Calculated properties

Ag2CdI4 (space group P-42m, no. 111) was studied in PET-OMat-S (machine-learned potential) (remark: without LO-TO splitting), where its maximum zone-center phonon frequency (no LO-TO splitting) equals 132 cm⁻¹. Within SevenNet-l3i5 (machine-learned potential), CaLaPdZn2 (space group Imm2, no. 44) is found to have a Hill shear modulus of 18.34 GPa, an E_VRH of 49.28 GPa, a Poisson's ratio (Hill) of 0.344, a longitudinal acoustic velocity (polycrystalline average) of 3.584 km/s, a transverse sound velocity vt of the polycrystalline aggregate of 1.749 km/s and an elastic Debye temperature θD of 205.5 K. SnCSi (space group P-3m1, no. 164) was studied in HSE06 hybrid DFT, where its bulk modulus B0 equals 116 GPa. Within DFT (PBEsol), Zr2Fe (space group Cmcm, no. 63) is found to have an atomic volume of 18 Å3/atom. In experiments on Zr2Fe (I4/mcm), the volume is 19.01 Å³/atom (diffraction). AgSbSe (space group C2/m, no. 12) was studied in DFT (PBEsol) (remark: without LO-TO splitting), where its maximum zone-center phonon frequency (no LO-TO splitting) equals 195 cm⁻¹. Within PET-OMat-S+D3(BJ) (machine-learned potential), Li2BaTe2 (space group P-3m1) is found to have a bulk modulus B0 of 30 GPa. Within DFT (PBEsol), LaTaO4 (space group I4_1/a, no. 88) (under 1.5 GPa) (remark: without LO-TO splitting) is found to have a maximum zone-center phonon frequency (no LO-TO splitting) of 810 cm⁻¹. As measured, LaTaO4 (P21/c) at ambient pressure has a highest zone-centre phonon of 832 cm⁻¹ (polycrystal, 97.5% dense, infrared reflectivity fit). Within DFT-LDA, wurtzite-derived Mg2PN3 (+1% strain along [001], no Poisson relaxation) is found to have a theoretical VBM–CBM gap of 3.5 eV. In experiments on unstrained Mg2PN3 (Cmc21), the band gap is 5.0 eV (powder, diffuse reflectance). Within r2SCAN meta-GGA, Li6PN (space group P-3m1, no. 164) (superlattice, 2/2 stacking) is found to have a formation energy per atom of -0.6 eV per atom. Within PBEsol+D3(BJ), K6PbGeSe6 (space group Cm) is found to have a theoretical VBM–CBM gap of 1.2 eV. Within r2SCAN+rVV10, BaAgSn3 (space group I4mm, no. 107) is found to have a DOS near EF (about ±0.2 eV) of 0.238 states/eV per atom. Within r2SCAN meta-GGA, CoNi2IrAl4 (space group Pmmm, no. 47) is found to have a dimensionless electron–phonon coupling λel-ph of 0.239 and an average distance an electron travels between collisions at 300 K of 13.61 nm. ZrHf2SSe5 (space group P3m1, no. 156) was studied in rVV10, where its lowest ω_opt(Γ) (< 0 if imaginary) equals 18.16 cm⁻¹. BiAsSe (space group C2/m, no. 12) (under 1 GPa) was studied in rVV10, where its atomic volume equals 28 Å3/atom. Within DFT-LDA, Hf2ZrTi3N6 (space group C2/m, no. 12) (under 12 GPa) is found to have a DOS near EF (about ±0.4 eV) of 0.354 states/eV per atom. SnHgS2 (space group P3m1, no. 156) was studied in MACE-MPA-0 (machine-learned potential) (remark: doubtful: it relaxed to a cell whose proportions differ from the given one's by over 8%), where its stiffness matrix element C11 equals 57.55 GPa, its stiffness matrix element C12 equals 19.13 GPa, its stiffness matrix element C13 equals 0.32 GPa, its stiffness matrix element C33 equals 0.99 GPa and its stiffness matrix element C44 equals 0.00 GPa. Within HSE06 hybrid DFT, K2CdSiS4 (space group C2) (remark: doubtful) is found to have an orientationally averaged effective hole mass (harmonic average) of 2.827 m_0. ZrTiC (space group C2/m, no. 12) was studied in r2SCAN meta-GGA, where its cell parameter a equals 10.43 Å, its lattice parameter b equals 3.221 Å, its c lattice constant equals 5.553 Å, its mass per unit volume equals 5.487 g/cc, its average nearest-neighbour interatomic distance equals 2.175 Å and its conventional-cell β equals 101.2 deg. Sc2BiSbO8 (space group Cmmm, no. 65) was studied in DFT-LDA, where its formation energy per atom equals -2.5 eV per atom. Within DFT (PBEsol), Ba2PdCu (space group R3m, no. 160) is found to have a direction-averaged ρλ of 17.11 10⁻¹⁶ Ω m², a (ρλ)_ab of 16.32 10⁻¹⁶ Ω m², a (ρλ)_c of 18.95 10⁻¹⁶ Ω m², a Poisson's ratio (Hill) of 0.328, a longitudinal acoustic velocity (polycrystalline average) of 2.345 km/s and a transverse sound velocity vt of the polycrystalline aggregate of 1.185 km/s. BSi2As (space group I-42d, no. 122) (-0.75% biaxial strain parallel to (001)) was studied in r2SCAN+D3(BJ), where its atomic volume equals 16 Å3/atom. LaGaAl (space group Amm2) was studied in rVV10 (remark: doubtful: it includes the strain energy of another functional's geometry), where its formation energy per atom equals -0.6 eV per atom. Within PET-OMAD-S (machine-learned potential), Zr6Ge2Al (space group P-62m, no. 189) is found to have a formation energy per atom of -0.6 eV per atom. MoNi2Si2 (space group P4/mbm, no. 127) was studied in DFT-LDA, where its DOS near EF (about ±0.2 eV) equals 0.159 states/eV per atom.